| Compound | Space group | Case | observed | Theory | Remark | Highest zone-center phonon frequency [cm⁻¹] |
|---|---|---|---|---|---|---|
| Cu3Au-type Cu3Pt | - | - | - | DFT (PBEsol) | without LO-TO splitting | 240 |
| marcasite-type RuAs2 | Pnnm | (100) plane strained biaxially by -1.5% | - | DFT (PBEsol) | without LO-TO splitting | 314 |
| shandite-type Pb2Ni3Se2 | R-3m | - | - | DFT (PBEsol) | without LO-TO splitting | 314 |
| SnCs | Cmcm | - | - | DFT (PBEsol) | without LO-TO splitting | 145 |
| CuTi | P3m1 | - | - | PET-OMAD-S (machine-learned potential) | without LO-TO splitting | 251 |
| InSb | - | - | highest zone-centre phonon 180 cm⁻¹ (zinc blende, Raman spectroscopy) | vdW-DF-C09 | without LO-TO splitting | 179 |
| CuSr2O3 | Immm | - | - | DFT (PBEsol) | without LO-TO splitting | 529 |
| ordered AlP0.5As0.5 | R3m | - | - | DFT (PBEsol) | without LO-TO splitting | 439 |
| Pt2Si3 | P-3m1 | - | - | DFT (r2SCAN) | without LO-TO splitting | 320 |
| SiC | P-6m2 | (0001) plane strained biaxially by -1.5% | unstrained SiC (3-layer polytype, F-43m): highest zone-centre phonon 795 cm⁻¹ (Raman) | GFN1-xTB (tight binding) | doubtful: it relaxed to a cell whose proportions differ from the given one's by over 8%; without LO-TO splitting | 973 |
| Zn2Ag | I4/mcm | - | - | SevenNet-0 (machine-learned potential) | without LO-TO splitting | 208 |
| RbS2 | I4/mmm | - | - | DFT (PBEsol) | without LO-TO splitting | 593 |
| Si2N2O | Cmc2_1 | P = 1.5 GPa | - | DFT (PBEsol) | without LO-TO splitting | 1064 |
| B2 AlCo | Pm-3m | - | - | DFT-LDA | without LO-TO splitting | 347 |
| Ti3W5 | R32 | - | - | DFT (r2SCAN) | without LO-TO splitting | 322 |
| B2 MgAg | Pm-3m | +1.5% biaxial strain in the (001) plane | - | DFT (r2SCAN) | doubtful: the k-mesh, or the interpolation on it, may be too coarse; without LO-TO splitting | 202 |